Computed values

Compound  Symmetry  System  Functional  Remark  Result  measured
orthorhombic GeS  No. 62  freestanding sheet, 1 layer thick  HSE06@PBE  -  calculated energy gap 2.29 eV  GeS (Pnma): band gap 1.6 eV (nanostructure, 60 layers, absorption edge)
Cd$_{2}$Hg$_{2}$SeTe$_{3}$  No. 160  -  PET-OMAD-S (machine-learned potential)  -  isotropic shear modulus μ (Hill approximation) 12.53 GPa; VRH Young's modulus 34.18 GPa; stiffness matrix element C11 62.50 GPa; stiffness matrix element C12 32.49 GPa; stiffness matrix element C13 29.90 GPa; stiffness matrix element C33 67.34 GPa  -
Li$_{4}$TaBiNb$_{2}$O$_{12}$  No. 5  -  DFT-PBE  doubtful: it includes the strain energy of another functional's geometry  enthalpy of formation -2.20 eV atom⁻¹  -
(100)-oriented Co$_{2}$ZrSi$_{2}$ surface  No. 139  7.4 Å thick film  DFT-PBEsol  -  mean nearest-neighbour (NN) spacing 2.322 Å; slab thickness between the outermost nuclei 5.846 Å; minimum atomic pair distance r$_{min}$ 2.188 Å  -
AuCuSn$_{2}$  -  (010) slab, ~11 Å slab cut parallel to the {0001} planes of the hexagonal parent structure  DFT (r2SCAN)  -  DOS near E$_{F}$ (about ±0.2 eV) 0.494 states/eV per atom  -
(11-20)-oriented LiNbO3-type LiTaO$_{3}$ surface  -  10.3 Å thick film  HSE06@PBE  -  calculated energy gap 5.31 eV  bulk LiTaO3 (R3c): band gap 4.7 eV
ZrSnTe10  -  sheet  DFT-PBEsol  -  DOS near E$_{F}$ (about ±0.4 eV) 0.406 states/eV per atom  -
Mg$_{3}$CdZn$_{2}$S$_{6}$  No. 5  -  DFT-PBEsol  -  K$_{0}$ 65 GPa  -
Ti$_{4}$CS  No. 22  -  DFT-PBE  -  a-axis length 6.309 Å; b-axis lattice constant 6.313 Å; cell parameter along the c axis 9.317 Å; D$_{calc}$ 4.216 g cm⁻³; mean nearest-neighbour (NN) spacing 2.151 Å; average distance from S to its 6 nearest neighbors 2.267 Å  -
HfTi4N5  Immm  (001) surface, 15.3 Å film  DFT-PBE  -  mean nearest-neighbour (NN) spacing 2.084 Å; slab thickness between the outermost nuclei 13.72 Å; minimum atomic pair distance r$_{min}$ 2.009 Å  -
MoO$_{3}$-II  No. 11  freestanding sheet, N = 2 layers  WC  -  calculated energy gap 1.67 eV  bulk MoO3 (α): band gap 3.0 eV (approximate, reported values vary from 2.7 to 3.2 eV)
Fe$_{6}$PtAu  No. 123  -  DFT-PBEsol  -  DOS near E$_{F}$ (about ±0.4 eV) 1.046 states/eV per atom; degree of spin polarisation around E$_{F}$ -46.04 %; largest on-site spin moment 2.647 Bohr magnetons  -
romarchite (SnO)  -  -  PBE+D3(BJ)  -  enthalpy of formation -1.34 eV atom⁻¹  formation enthalpy -1.455 eV/atom (298 K)
Ag$_{3}$O$_{4}$  No. 14  Au$_{Ag}$ (site 2 of 2), 16.7% Au-doped  RPBE  -  DOS near E$_{F}$ (about ±0.4 eV) 0.412 states/eV per atom  -
(100)-oriented Al$_{3}$P$_{2}$As surface  No. 44  5.8 Å thick film  HSE06@PBE  -  calculated energy gap 0.99 eV  -
γ-SnF2  P41212  -  DFT-PBEsol  -  volume 17.4 A^3/atom  SnF2 (P212121): volume 18.11 Å³/atom (diffraction)
In$_{2}$GaP$_{3}$  No. 156  V$_{Ga}$ (q = 0), in-plane biaxial strain of +0.5%, (0001) orientation (pseudocubic {111}), 24-atom simulation cell  DFT-PBEsol  -  average outward displacement of the defect's nearest neighbors -0.145 Å; displacement d$_{max}$ of the most displaced host atom 0.491 Å  -
HgZnS2  P63mc  (10-10) surface, 6.8 Å film  hybrid DFT (HSE06)  -  calculated lowest direct bandgap 1.936 eV  -
Ag$_{8}$SO$_{3}$  No. 216  -  DFT (LDA)  -  conduction-band effective mass 0.46 m_0  -
(0001)-oriented β-Si$_{3}$N$_{4}$ surface  -  4.4 Å thick film  DFT-PBE  -  conduction band minimum below the vacuum level 4.59 eV  Si3N4 (amorphous): electron affinity 2.1 eV
GaAl3B2AsP5  Cm  -  DFT-PBE  -  volume 17.9 A^3/atom  -
MgC2  I4/mmm  (001) surface, 8.4 Å film  HSE06@PBE  -  conduction band minimum below the vacuum level 3.81 eV  -
fluorite-type ScH2  Fm-3m  (110) surface, 10.0 Å film  DFT (r2SCAN)  -  DOS near E$_{F}$ (about ±0.2 eV) 0.242 states/eV per atom  -
Si2GeC  P-4m2  -  MACE-MPA-0 (machine-learned potential)  -  highest zone-center phonon frequency of the computed cell 581.6 cm⁻¹  -
AgCu2  P-3m1  (10-10) surface, 9.3 Å film  DFT-PBEsol  -  calculated energy gap 0.00 eV  -
CdZnO$_{2}$  No. 115  V$_{Zn}$ (q = 0), 32 atoms per supercell  DFT (r2SCAN)  doubtful  total spin magnetic moment of the cell 1.911 Bohr magnetons  -
FePd  No. 166  -  r2SCAN+rVV10  -  DOS near E$_{F}$ (about ±0.4 eV) 0.810 states/eV per atom; degree of spin polarisation around E$_{F}$ -66.81 %; largest on-site spin moment 3.138 Bohr magnetons  FePd (CuAuI type, P4/mmm): ordered moment 2.85 μB (for Fe)
Pt$_{2}$SSe$_{3}$  No. 10  freestanding sheet, 1 layer thick  PBE+D3(BJ)  -  energy of cleavage 0.65 J/m2  -
(001)-oriented Ba$_{2}$TiO$_{4}$ surface  No. 139  20.2 Å thick film  DFT-PBE  -  mean nearest-neighbour (NN) spacing 2.221 Å; slab thickness between the outermost nuclei 17.39 Å; minimum atomic pair distance r$_{min}$ 1.945 Å  -
Cu12AlZnBi2  P-6m2  -  vdW-DF-cx  doubtful: it includes the strain energy of another functional's geometry  mixing energy relative to Cu$_{6}$AlBi and Cu$_{6}$ZnBi in the P-6m2 structure -0.118 meV per atom  -
(11-20)-oriented TaMoCN surface  No. 187  9.0 Å thick film  DFT-PBEsol  -  vacuum work function 3.60 eV  -
Au$_{3}$Ag$_{2}$Cu$_{7}$  No. 115  Mn$_{Cu}$ (site 2 of 4), 14.3% Mn-doped  rSCAN  -  DOS near E$_{F}$ (about ±0.4 eV) 0.301 states/eV per atom; degree of spin polarisation around E$_{F}$ -18.02 %; total spin magnetic moment of the cell 4.463 Bohr magnetons; largest on-site spin moment 4.062 Bohr magnetons  -